DFT results

AlCu4In3O8 (C2/m, monoclinic), under biaxial strain of -1.5% in the (001) plane by SevenNet-l3i5 (machine-learned potential) => E_strain 4.406 meV per atom, direction-averaged in-plane stress σip (positive for tension) -3.558 GPa
Au2Mn3PtSb3 (P3m1, trigonal) by PET-OMat-S (machine-learned potential) => lowest zone-center optical phonon frequency (negative if imaginary) 24.84 cm-1
CsFe2O5Rb3 (C2/c, monoclinic) by PBE+U => max. atomic spin moment ms 4.110 Bohr magnetons
vacancy-ordered double perovskite Cl6Cs2Te by GGA-PBEsol => εs 8
CaNa3Se4Y (P-43m, cubic) by PET-OMat-S (machine-learned potential) => E_f -1.3 eV atom⁻¹
Ga3InAlN5 (Cm) by PET-OMAD-S+D3(BJ) (machine-learned potential) => E_f -0.4 eV atom⁻¹
IrPtS2Te2 (Cm, monoclinic), under biaxial strain of -0.75% in the (001) plane by LDA => computed band-gap energy 0.0 eV
AlCo2Cu2 (Imm2, orthorhombic), uniaxial strain ∥ [100]: -1.5%, transverse dimensions constant by GGA-PBEsol => near-Fermi-level density of states (DOS, window half-width ≈ 0.2 eV) 0.647 states/eV per atom, spin polarization near EF -40.05 %, max. atomic spin moment ms 1.571 Bohr magnetons, E_strain 3.053 meV per atom
CdMg2O4Zn (P4mm, tetragonal) by SevenNet-l3i5 (machine-learned potential) => mean atomic volume 11 Å^3/atom
La2NiO6Ti (P4/mmm, tetragonal) by GGA-PBEsol => mean atomic volume 12 Å^3/atom
HfMgO3 (Cm, monoclinic) by GGA-PBE => me* 1.59 m0
InGa2As2Sb (Imm2) by LDA => lowest zone-center optical phonon frequency (negative if imaginary) 45.49 cm-1
Hg3MgPb2S6 (P4/mmm, tetragonal) by LAK (remark: doubtful) => near-Fermi-level density of states (DOS, window half-width ≈ 0.4 eV) 0.189 states/eV per atom
BaSSnTe (Pmm2, orthorhombic) by PET-OMat-S (machine-learned potential) => mean atomic volume 36 Å^3/atom
HfTiSi2O8 (Pmmm), -4.5% biaxial strain in the (010) plane by r²SCAN => me* 0.73 m0
RuVSi4 (P4/mmm) by r²SCAN => mean atomic volume 15 Å^3/atom
HfO9Pb3Ti2 (Cmmm, orthorhombic) by PET-MAD-S 1.6 (machine-learned potential) => mean atomic volume 13 Å^3/atom
MoWS6 (P4mm) by GGA-PBE => mean atomic volume 33 Å^3/atom
rock-salt InSb (Fm-3m, cubic), [111] axis strained uniaxially by +1% by PET-MAD-S 1.6 (machine-learned potential) (remark: without LO-TO splitting) => highest optical phonon frequency at Γ 98 cm-1 [lab value: unstrained InSb (zincblende, F-43m): highest zone-centre phonon = 179.6 cm⁻¹ (300 K, polarized micro-Raman)]
Mo3O12W (Pm, monoclinic) by rev-vdW-DF2 => hole eff. mass (directional harmonic avg.) 1.776 m0
SiC (P3m1), +3% uniaxial strain along [0001], other dimensions held by GGA-PBEsol => average nearest-neighbour interatomic distance 1.897 Å, d_min(C–first shell) 1.896 Å, longest C–X distance (X = first-shell neighbor) 1.939 Å
Mo2O6RbY (P4/mmm, tetragonal) by GGA-PBE => mean atomic volume 13 Å^3/atom
CuAlSiSe4 (I-4), +1.5% biaxial strain in the (001) plane by GGA-PBE => mean atomic volume 24 Å^3/atom
Au2GaLi4Pb (R3m, rhombohedral), under biaxial strain of -3% in the (10-10) plane by GGA-PBEsol => near-Fermi-level density of states (DOS, window half-width ≈ 0.2 eV) 0.280 states/eV per atom